First-principles data

Li2BaCaSb2 in No. 164 / r²SCAN / calculated band gap 0.58 eV
Zr4Si4SeS3 in No. 107 / LDA (VWN) / calculated band gap 0.00 eV
LiScAuGa in F-43m / r²SCAN / calculated band gap 0.55 eV
Hf4CF3 in No. 221 / DFT-LDA / calculated band gap 0.00 eV
Li2In2Se3Te in No. 5 / HSE / calculated band gap 2.37 eV
Pd2Ag2Zn in No. 139 / SCAN / calculated band gap 0.00 eV
Sr2Sc2O5 in No. 123, on the lattice of Ba2Sc2O5 / B3LYP / calculated band gap 3.75 eV
ordered K1.5Li0.5O in No. 72 / revM11 / calculated band gap 7.68 eV
K2LiScI6 in I4/m / r²SCAN50 / calculated band gap 6.25 eV
HfTiTa4 in F-43m, on the lattice of HfZrTa4 / PBEsol+DMFT / calculated band gap 0.00 eV
MgZn2O3 in No. 186 / DD-r²SCANH / calculated band gap 4.37 eV [experimental value: MgZn2O3 (alloy, P63mc): band gap = 3.99 eV (film, optical transmission)]
TaWMoN3 in No. 146 / LAK / calculated band gap 0.00 eV
BaZnGa2Al in No. 119, +2% uniaxial strain along [001], other dimensions held / HSE / calculated band gap 0.00 eV
In3Al2As3Sb2 in R3m, +3% biaxial strain in the (10-10) plane, other dimensions held / HSE / calculated band gap 0.00 eV
RbK2LaBr6 in R3 / r²SCAN / calculated band gap 4.57 eV
InGaSTe in No. 6, +1% biaxial strain in the (001) plane / DFT-LDA / calculated band gap 0.83 eV
Rb2CuAuC4 in Pmmm / HSE / calculated band gap 3.07 eV
LaCdAsO in P4/nmm, on the lattice of LaZnAsO / GGA-PBEsol / calculated band gap 1.08 eV
ordered Ta0.2Nb0.8 in No. 87 / HSE / calculated band gap 0.00 eV
ScIn2AuO6 in No. 2 / DD-RSH-CAM / calculated band gap 4.27 eV
Li2MgZnBi2 in No. 115 / LC-ωPBE / calculated band gap 4.30 eV
stannite Cu2HgGeS4 in No. 121, +1% biaxial strain in the (110) plane, other dimensions held / HSE / calculated band gap 1.14 eV [experimental value: unstrained Cu2HgGeS4 (high-temperature orthorhombic, Pmn21): band gap = 1.6 eV]
Y3RuAu2 in No. 123 / WC / calculated band gap 0.00 eV
SnWS2Te2 in No. 187 / HLE17 / calculated band gap 0.00 eV